At the PBEsol level, Hf substituting for Mg in bridgmanite (MgSiO3) (space group Pnma) (1 in 8) (remark: doubtful: the moment doesn't fit the electron count, so bands are partly filled on this k-mesh) shows a calculated widest band gap in the vicinity of the Fermi level of 5.150 eV and a calculated electronic gap between occupied and empty levels of 0.000 eV. Experimentally, undoped MgSiO3 (enstatite, Pbca) has a band gap of 8.8 eV (300 K, normal-incidence specular reflectance).

At the HSE06 level, a neutral vacancy on the sulfur sublattice (V_S) (site 3 of 3) in Ge6 S3 Se1 Te2 (space group Pm) (24-atom host supercell) shows a calculated widest band gap in the vicinity of the Fermi level of 0.467 eV and a calculated electronic gap between occupied and empty levels of 0.467 eV.

According to HSE06, Cl4 Cs2 F2 Ge1 (space group I4/mmm) has a calculated widest band gap in the vicinity of the Fermi level of 4.564 eV and a calculated electronic gap between occupied and empty levels of 4.564 eV.

At the HSE06 level, neutral copper at an interstitial site (Cu_i) in GeO2 (germanium oxide) (space group Ima2) (36-atom host supercell) shows a calculated widest band gap in the vicinity of the Fermi level of 2.656 eV and a calculated electronic gap between occupied and empty levels of 0.000 eV. As measured, undoped GeO2 (rutile, P42/mnm) has a band gap of 4.6 eV (single crystal, spectroscopic ellipsometry).

At the HISS level, an atomically thin sheet of Hf5 S7 Se3 shows a calculated widest band gap in the vicinity of the Fermi level of 2.121 eV and a calculated electronic gap between occupied and empty levels of 2.121 eV.

At the HSE06 level, a neutral vacancy on the sulfur sublattice (V_S) in Hg6 S2 Se3 Te1 (space group P-4m2) (24-atom host supercell) shows a calculated widest band gap in the vicinity of the Fermi level of 0.922 eV and a calculated electronic gap between occupied and empty levels of 0.922 eV.

According to r2SCAN0, a nitrogen dopant on an oxygen site (N_O) (next to 2 Mo) in MoO3 (molybdic oxide) (space group Pnna) (1/24 substitution) has a calculated widest band gap in the vicinity of the Fermi level of 2.800 eV, a calculated electronic gap between occupied and empty levels of 2.800 eV, a total spin moment ms of the cell of 1 Bohr magnetons and a max. atomic spin moment ms of 0.706 Bohr magnetons. In experiments on undoped MoO3 (Pnma), the band gap is 2.9 eV (crystalline).

According to CAM-B3LYP, a neutral calcium-on-strontium antisite defect (Ca_Sr) in Ca1 Mg1 P1 Sb1 Sr1 (space group Cc) (30-atom host supercell) has a calculated widest band gap in the vicinity of the Fermi level of 4.235 eV and a calculated electronic gap between occupied and empty levels of 4.235 eV.

According to PBEsol, a neutral N vacancy (next to 3 Al and 1 Ga) in YGaAl6N8 (space group P-42m) (32-atom cell) (remark: doubtful: the moment doesn't fit the electron count, so bands are partly filled on this k-mesh) has a calculated widest band gap in the vicinity of the Fermi level of 1.882 eV and a calculated electronic gap between occupied and empty levels of 0.000 eV.

At the LDA level, a tin dopant on an arsenic site (Sn_As) in As2 Sr4 Te1 (space group I41/amd) (1/8 substitution) shows a calculated widest band gap in the vicinity of the Fermi level of 0.265 eV and a calculated electronic gap between occupied and empty levels of 0.000 eV.

At the MS0 level, Sb substituting for Sc in thortveitite (Sc2Si2O7) (space group C2/m) (25% Sb) shows a calculated widest band gap in the vicinity of the Fermi level of 3.454 eV and a calculated electronic gap between occupied and empty levels of 3.454 eV.

According to HSE06, an antimony dopant on a copper site (Sb_Cu) in Cu4 Na1 O12 Te2 Tl3 (space group C2/m) (1/8 substitution) (remark: not the ground state) has a calculated widest band gap in the vicinity of the Fermi level of 1.700 eV, a calculated electronic gap between occupied and empty levels of 0.026 eV, a total spin moment ms of the cell of 6 Bohr magnetons and a max. atomic spin moment ms of 0.722 Bohr magnetons.

According to HSE06, orthorhombic perovskite potassium manganese trifluoride (space group Pnma) (remark: not the ground state; doubtful: two programs disagree under PBEsol) has a calculated widest band gap in the vicinity of the Fermi level of 3.919 eV and a calculated electronic gap between occupied and empty levels of 3.919 eV.

According to HSE06, a vanadium dopant on a bismuth site in eulytine (bismuth orthosilicate) (1/8 substitution) (remark: doubtful) has a calculated widest band gap in the vicinity of the Fermi level of 3.256 eV. Experiment gives undoped Bi4Si3O12 (I-43d) an optical gap of 4.35 eV (single crystal, transmission cut-off wavelength).

According to HSE06, a neutral vacancy on the silver sublattice (V_Ag) in Ag1 Cl6 Cr1 Rb2 (space group Fm-3m) (40-atom host supercell) has a calculated widest band gap in the vicinity of the Fermi level of 1.345 eV, a calculated electronic gap between occupied and empty levels of 0.513 eV, a total spin moment ms of the cell of 11 Bohr magnetons and a max. atomic spin moment ms of 2.978 Bohr magnetons.

At the GW (G₀W₀@r2SCAN) level, Li3SbS4 (lithium thioantimonate) (space group I-42m) shows a calculated widest band gap in the vicinity of the Fermi level of 4.129 eV and a calculated electronic gap between occupied and empty levels of 4.129 eV.

According to HSE06, a nitrogen dopant on a carbon site (N_C) in C1 S1 Y2 (space group R-3m) (1/7 substitution) has a calculated widest band gap in the vicinity of the Fermi level of 0.451 eV and a calculated electronic gap between occupied and empty levels of 0.000 eV.

According to PBEsol, a gallium dopant on a cadmium site (Ga_Cd) (site 6 of 7) in Cd7 Mg1 S1 Se7 (space group P3m1) (1/21 substitution) has a calculated widest band gap in the vicinity of the Fermi level of 0.437 eV and a calculated electronic gap between occupied and empty levels of 0.000 eV.

According to HSE06, an indium dopant on a cadmium site (In_Cd) (site 2 of 2) in Cd2 Hg2 Mg1 Te5 (space group Cm) (1/6 substitution) has a calculated widest band gap in the vicinity of the Fermi level of 0.928 eV and a calculated electronic gap between occupied and empty levels of 0.000 eV.

According to HSE06, Ir substituting for Rh in CuRhSiS4 (space group Imma) (1 in 4) has a calculated widest band gap in the vicinity of the Fermi level of 1.840 eV and a calculated electronic gap between occupied and empty levels of 1.840 eV.

According to PBEsol, a cobalt dopant on a calcium site (Co_Ca) in pyrochlore calcium pyrotantalate (1/8 substitution) has a calculated widest band gap in the vicinity of the Fermi level of 1.038 eV and a calculated electronic gap between occupied and empty levels of 0.496 eV.

According to LDA, Sb3 Sc1 Se3 Te3 (space group Cm) has a calculated widest band gap in the vicinity of the Fermi level of 0.313 eV and a calculated electronic gap between occupied and empty levels of 0.313 eV.

At the ωB97X level, a neutral sulfur-on-tin antisite defect (S_Sn) (next to 3 S and 3 Se) in Ge2 S3 Se5 Sn2 (space group P3m1) (36-atom host supercell) shows a calculated widest band gap in the vicinity of the Fermi level of 4.763 eV and a calculated electronic gap between occupied and empty levels of 4.763 eV.

According to r2SCAN, P substituting for O (site 1 of 2) in YLu2ScO6 (space group R3) (1 in 24) has a calculated widest band gap in the vicinity of the Fermi level of 2.519 eV and a calculated electronic gap between occupied and empty levels of 0.846 eV.